Computed values

Task: estimate the r2SCAN meta-GGA result for GaAgPtMg (space group F4̄3m).
Answer: lattice constant a 6.326 Å

Task: estimate the r2SCAN meta-GGA result for NiMoB₂ (space group Pnma).
Answer: lattice constant a 5.286 Å, lattice constant b 3.109 Å and lattice constant c 8.983 Å

Q: What does GGA-PBEsol give for Sb substituting for Te (next to 5 Ge and 1 Sn) in Sn3Ge3S2Te4 (space group Cm) (12.5% Sb)?
A: The lattice constant a is 22.14 Å, the lattice constant b is 4.241 Å, the lattice constant c is 7.236 Å, the mean distance from the doped site to its 6 nearest neighbours is 2.922 Å and the change in volume per atom is 0.351 %.

Task: estimate the r²SCAN+rVV10 result for CdSn2S3 (space group I4/mmm).
Answer: lattice constant a 4.051 Å, lattice constant c 16.98 Å, density 5.316 g/cm³, mean distance to the nearest neighbour 2.662 Å and mean distance from S to its 6 nearest neighbours 2.854 Å

Task: estimate the GGA-PBEsol result for LaAgAl4Ge2 (space group R-3m).
Answer: lattice constant a 4.239 Å, lattice constant c 31.69 Å, density 5.051 g/cm³, mean distance to the nearest neighbour 2.641 Å and shortest distance between two atoms 2.575 Å

Q: What does r2SCAN meta-GGA give for C40 NbSi2 (space group P6222)?
A: The lattice constant a is 4.793 Å and the lattice constant c is 6.576 Å.
In experiments on it, a = 4.785, c = 6.576 Å (CrSi2 type (C40), X-ray diffraction).

Q: What does r2SCAN meta-GGA give for Cu substituting for Co in Ta4RhCo (space group P4/mcc) (1 in 4)?
A: The lattice constant a is 6.211 Å, the lattice constant c is 5.043 Å, the mean distance from the doped site to its 10 nearest neighbours is 2.606 Å and the change in volume per atom is 0.487 %.

Task: estimate the HSE06 hybrid DFT result for InK₃Br₄ (space group I4/mmm).
Answer: lattice constant a 6.668 Å, lattice constant c 13.37 Å, density 3.082 g/cm³, mean distance to the nearest neighbour 3.331 Å and mean distance from K to its 6 nearest neighbours 3.335 Å

Q: What does r2SCAN meta-GGA give for VRu2Si (space group P4/mmm)?
A: The lattice constant a is 4.164 Å and the lattice constant c is 2.961 Å.

Task: estimate the GGA-PBEsol result for CaCu5-type Pt₅Nd.
Answer: lattice constant a 5.340 Å and lattice constant c 4.372 Å
Experiment gives it a = 5.346, c = 4.392 Å (diffraction).

Task: estimate the GGA-PBEsol result for Zr on the U site (Zr_U) in FeUSi (space group Pnma) (12.5% Zr).
Answer: lattice constant a 7.077 Å, lattice constant b 3.925 Å, lattice constant c 6.376 Å, mean distance from the doped site to its 14 nearest neighbours 2.946 Å and change in volume per atom 0.009 %

Q: What does r2SCAN meta-GGA give for TiAlN (space group I-4m2)?
A: The lattice constant a is 4.172 Å and the lattice constant c is 8.142 Å.

Task: estimate the r2SCAN meta-GGA result for Zn on the Ga site (Zn_Ga) (site 2 of 2) in Al₂GaInSb₄ (space group Amm2) (1 in 4).
Answer: lattice constant a 4.408 Å, lattice constant b 8.822 Å, lattice constant c 25.12 Å, mean distance from the doped site to its 4 nearest neighbours 2.644 Å and change in volume per atom -0.286 %

Task: estimate the GGA-PBEsol result for In on the Mn site (In_Mn) (next to 4 Co and 4 Mn) in inverse Heusler GaCoMn₂ (space group F4̄3m) (1 in 16) (remark: doubtful).
Answer: lattice constant a 5.714 Å, mean distance from the doped site to its 8 nearest neighbours 2.541 Å and change in volume per atom 2.708 %

Q: What does r2SCAN meta-GGA give for As on the Sb site (As_Sb) in half-Heusler PtLuSb (space group F4̄3m) (1 in 8)?
A: The lattice constant a is 6.473 Å, the mean distance from the doped site to its 4 nearest neighbours is 2.802 Å and the change in volume per atom is -0.895 %.

Task: estimate the GGA-PBEsol result for PtPd₂ (space group P1̄).
Answer: lattice constant a 2.748 Å, lattice constant b 6.139 Å, lattice constant c 5.498 Å, density 15.38 g/cm³, mean distance to the nearest neighbour 2.729 Å and mean distance from Pt to its 11 nearest neighbours 2.745 Å

Task: estimate the r²SCAN+D3(BJ) result for As on the Se site (As_Se) (site 3 of 3) in In₄Se₃S (space group P6₃mc) (1 in 18).
Answer: lattice constant a 4.003 Å, lattice constant c 33.06 Å, mean distance from the doped site to its 3 nearest neighbours 2.574 Å and change in volume per atom -0.427 %

Q: What does GGA-PBEsol give for Ge₂SSe (space group P3m1)?
A: The lattice constant a is 3.838 Å and the lattice constant c is 19.39 Å.

Task: estimate the GGA-PBEsol result for Ba2Zn2SiSn (space group P-6m2).
Answer: lattice constant a 4.473 Å and lattice constant c 9.786 Å

Task: estimate the r2SCAN meta-GGA result for Zr on the Ta site (Zr_Ta) in tantalum monoarsenide (space group I4₁md) (1 in 18).
Answer: lattice constant a 3.449 Å, lattice constant c 11.77 Å, mean distance from the doped site to its 6 nearest neighbours 2.663 Å and change in volume per atom 0.780 %

Q: What does r2SCAN meta-GGA give for Rh on the Mg site (Rh_Mg) in wurtzite magnesium selenide (1 in 24)?
A: The lattice constant a is 4.217 Å, the lattice constant c is 6.813 Å, the mean distance from the doped site to its 4 nearest neighbours is 2.535 Å and the change in volume per atom is -0.236 %.

Q: What does r2SCAN meta-GGA give for Te on the Cu site (Te_Cu) in dicalcium cuprate (space group Immm) (1 in 5)?
A: The lattice constant a is 3.277 Å, the lattice constant b is 3.846 Å, the lattice constant c is 12.26 Å, the mean distance from the doped site to its 4 nearest neighbours is 2.100 Å and the change in volume per atom is 3.951 %.

Q: What does r2SCAN meta-GGA give for As on the O site (As_O) in NiBa₃N₂O (space group P4/mmm) (1 in 4)?
A: The lattice constant a is 4.120 Å, the lattice constant c is 9.322 Å, the mean distance from the doped site to its 6 nearest neighbours is 3.059 Å and the change in volume per atom is 5.448 %.

Q: What does r2SCAN meta-GGA give for HgCuAgSiS₄ (space group I4̄)?
A: The lattice constant a is 5.574 Å, the lattice constant c is 10.66 Å, the density is 5.300 g/cm³, the mean distance to the nearest neighbour is 2.268 Å and the shortest distance between two atoms is 2.145 Å.

Task: estimate the GGA-PBEsol result for wolframite-type scandium orthotantalate (space group P2/c).
Answer: lattice constant a 4.797 Å, lattice constant b 5.670 Å and lattice constant c 5.093 Å

Task: estimate the r2SCAN meta-GGA result for Co on the Ni site (Co_Ni) in InNi₄Zr (space group F4̄3m) (1 in 16).
Answer: lattice constant a 6.858 Å, mean distance from the doped site to its 6 nearest neighbours 2.418 Å and change in volume per atom -0.166 %

Task: estimate the r2SCAN meta-GGA result for As on the Sn site (As_Sn) (site 2 of 2) in SnSi₃ (space group P4̄m2) (1 in 6).
Answer: lattice constant a 4.008 Å, lattice constant c 17.13 Å, mean distance from the doped site to its 4 nearest neighbours 2.459 Å and change in volume per atom -2.181 %

Task: estimate the r2SCAN meta-GGA result for I on the Se site (I_Se) (site 2 of 2) in Y₆Ge₂SbSe₃ (space group P1̄) (1 in 12).
Answer: lattice constant a 4.186 Å, lattice constant b 8.402 Å, lattice constant c 9.358 Å, mean distance from the doped site to its 6 nearest neighbours 3.170 Å and change in volume per atom 0.991 %

Task: estimate the r2SCAN meta-GGA result for F substituting for O (next to 1 Cu and 1 Mo) in CuMoO4-III (space group P-1) (1 in 16) (remark: not the ground state).
Answer: lattice constant a 4.672 Å, lattice constant b 4.875 Å, lattice constant c 5.830 Å, mean distance from the doped site to its 2 nearest neighbours 2.024 Å and change in volume per atom -1.102 %

Q: What does rVV10 give for AtCl₃ (space group Cmc2₁)?
A: The lattice constant a is 6.520 Å, the lattice constant b is 9.494 Å, the lattice constant c is 7.965 Å, the density is 4.261 g/cm³, the mean distance to the nearest neighbour is 2.587 Å and the mean distance from Cl to its nearest neighbour is 2.612 Å.

Q: What does r2SCAN meta-GGA give for CaCu12 (space group C2/m)?
A: The lattice constant a is 9.666 Å, the lattice constant b is 8.400 Å and the lattice constant c is 4.784 Å.

Task: estimate the r2SCAN meta-GGA result for Pt₂Si₃ (space group P6₃/mmc).
Answer: lattice constant a 3.910 Å and lattice constant c 12.01 Å
As measured, Pt2Si3 (P63/mmc) has a = 3.841, c = 11.924 Å (film, X-ray diffraction).